When NbP [I41md] is calculated with MACE-MPA-0 (machine-learned potential), the shear modulus (Hill average) is 109.0 GPa, the Young's modulus (Hill average) is 277.0 GPa, the elastic constant C11 is 365.0 GPa, the elastic constant C12 is 145.9 GPa, the elastic constant C13 is 127.8 GPa and the elastic constant C33 is 295.5 GPa. Experimentally, NbP (I41md) has a C11 of 350 GPa (tetragonal non-centrosymmetric, single crystal, 77 K, ultrasound pulse-echo) and a C33 of 270 GPa (tetragonal non-centrosymmetric, single crystal, 77 K, ultrasound pulse-echo). We ran PET-OMat-S (machine-learned potential) on CdZnP4 [F222] (on the lattice of CdZnAs4) and found that its shear modulus (Hill average) is 18.65 GPa, its Young's modulus (Hill average) is 41.73 GPa, its Poisson's ratio (Hill average) is 0.119, its longitudinal speed of sound in a polycrystal is 3.553 km/s, its transverse speed of sound in a polycrystal is 2.337 km/s and its elastic Debye temperature is 262.5 K.